Computed values

Formula, Space group, Case, expt., Theory, Result
C₃GaTi₄ MAX phase, -, -, -, "PBEsol+DMFT at 600 K with a fixed double counting, paramagnetic", "paramagnet's gap by DMFT 0.0 eV; mass enhancement by DMFT 1.11; electronic heat capacity coefficient γ by DMFT, per formula unit 4.8 mJ/(mol K²); largest instantaneous local moment along one axis by DMFT 1.52 μB; paramagnet's largest lasting local moment along one axis by DMFT 0.05 μB"
BiScTe₃(0001) slab, R3m, -, -, r2SCAN+rVV10, surface energy 0.2 J/m2
AlBMn(001) slab, C2/m, -, -, r²SCAN, surface energy 1.8 J/m2
Al2(CN2)3, R-3c, -, -, r²SCAN, bulk modulus 113 GPa
Bi₂O₇Zr₂, Fd3̄m, -, "Bi2O7Zr2 (defect fluorite, Fm-3m): band gap = 2.27 eV (powder, UV-Vis-NIR diffuse reflectance)", G₀W₀@r2SCAN, least direct gap by G0W0 from r2SCAN 4.24 eV; excess of the least direct gap over the band gap by G0W0 from r2SCAN 0.00 eV
Ag₂GaInTe₄, I4̄, -, -, an optimally tuned hybrid (PBE-based), tuned share of exact exchange at short range 30.5 %; spread of the Wannier function that it's tuned on 3.31 Å²
N₂ScTi₂, C2/m, "double counting: following, bands: r2scan, kelvin: 600", -, "r2SCAN+DMFT at 600 K, paramagnetic", "paramagnet's gap by DMFT 0.0 eV; mass enhancement by DMFT 1.13; electronic heat capacity coefficient γ by DMFT, per formula unit 4.7 mJ/(mol K²); lasting local moment by DMFT 0.08 μB; instantaneous local moment by DMFT 1.521 μB"
AlCs₂F₆Li, P3̄m1, -, -, r²SCAN, calculated band gap 8.2 eV
FeIr4, I4/m, (120) surface, -, r²SCAN, work function 4.8 eV
suolunite (Ca2Si2O5(OH)2·H2O), Fdd2, (010) surface, -, r2SCAN+rVV10, surface energy 1.0 J/m2
BaSnTeO6, P312, -, -, r²SCAN, net moment 0.0 μB/atom
Al₄Co₂Mn(112̄0) slab, R3̄m, -, -, r²SCAN, surface energy 1.9 J/m2
CCaFKO₃, P6̄m2, -, -, r²SCAN, calculated band gap 5.0 eV
BaMo₄O₁₆Sb₂, C2/c, -, -, r2SCAN+rVV10, shear modulus 21 GPa; Young's modulus 52 GPa
C14 Laves phase Fe₂Ti, P6₃/mmc, -, "ordered moment = 1.4 μB (for Fe, the largest, on the 6h site, at 4 K)", r²SCAN, largest atomic moment 2.56 μB; magnetisation 1.00 T; size of the spin polarisation at Fermi level 11 %
Gd₃O₇Ru, Cmcm, -, -, r²SCAN, energy of formation -3.0 eV/atom